Computed values

| formula | symmetry | system | theory | remark | computed E_g^dir [eV] | lab value |
|---|---|---|---|---|---|---|
| layered hexagonal AlN | P63/mmc | (0001) surface, 10.5 Å film | HSE06@PBE | - | 4.610 | AlN (F-43m): smallest direct gap 5.93 eV (film, spectroscopic ellipsometry) |
| layered LiCoO2 | - | - | hybrid DFT (HSE06) | - | 4.267 | - |
| In4AlSb5 | Cm | (010) surface, 9.1 Å film | vdW-DF-C09 | - | 0.982 | - |
| ordered AlTe0.5Se0.5 | R3m | 2D slab, 4-layer slab | hybrid DFT (HSE06) | doubtful: the run may have ended in a false, metastable or unconverged electronic or spin state | 2.086 | - |
| Rb2CaH4 | - | (001)-cut slab, thickness ≈ 15 Å, F substituted for the outermost H | hybrid DFT (HSE06) | - | 4.101 | - |
| ThTe2I2 | C2/m | 2D slab, thickness 1 layer | hybrid DFT (HSE06) | - | 2.267 | - |
| ScAlN2 | P4/mmm | - | PBE0 | - | 2.527 | - |
| InGa2Al2As5 | R3m | (11-20) surface, 4.1 Å film | DFT-PBE | - | 1.836 | - |
| galena (PbS) | Fm-3m | (110) surface, 8.5 Å film | SCAN | - | 1.676 | bulk PbS (rocksalt, Fm-3m): smallest direct gap 0.41 eV (300 K) |
| ordered Mg0.2Cd0.8S0.2Te0.8 (010) surface | Cm | 9.1 Å slab | DFT (r2SCAN) | - | 2.094 | - |
| GaAlNP (11-20) surface | P3m1 | 5.2 Å slab | HSEsol | - | 2.156 | - |
| In6AsP2Sb3 (10-10) surface | P31m | 13.4 Å slab | WC | - | 0.482 | - |
| InI | Cmcm | - | PBE0@PBE | - | 2.009 | - |
| monoclinic KO3Cl | P21/m | - | HSE06@PBE | - | 7.221 | band gap 8.0 eV (reflection and photoemission yield spectra) |
| LiCl | P63mc | (10-10) surface, 6.8 Å film | hybrid DFT (HSE06) | - | 7.097 | bulk LiCl (rock salt, Fm-3m): band gap 9.4 eV (mostly low-temperature values) |
| ordered InP0.5As0.5 (001) surface | P213 | 11.1 Å slab | DFT-PBE | - | 0.511 | - |
| cassiterite (SnO2) | - | - | DFT (LDA) | - | 0.914 | band gap 3.5 eV (n-type electrode) |
| NbS2Cl2 | C2/m | 2D slab, thickness 1 layer | DFT-PBE | - | 1.639 | - |
| MgAl2N2 | R-3m | (11-20) surface, 4.5 Å film | DFT (LDA) | - | 0.251 | - |
| pseudobrookite MgTi2O5 | - | - | hybrid DFT (HSE06) | - | 4.477 | band gap 3.4 eV (pseudobrookite) |
| SnGe2SeTe2 | P3m1 | (11-20) surface, 6.3 Å film | DFT-PBEsol | - | 0.663 | - |
| PbSb2O6-type CaSb2O6 | P-31m | (11-20) surface, 10.5 Å film | PBE+D3 | - | 1.852 | - |
| geikielite (MgTiO3) | R-3 | (0001) surface, 18.5 Å film | HSEsol | - | 5.267 | bulk MgTiO3 (geikielite, R-3): band gap 3.7 eV |
| AlVO4 (100) surface | I-4m2 | 7.4 Å slab | hybrid DFT (HSE06) | - | 2.864 | - |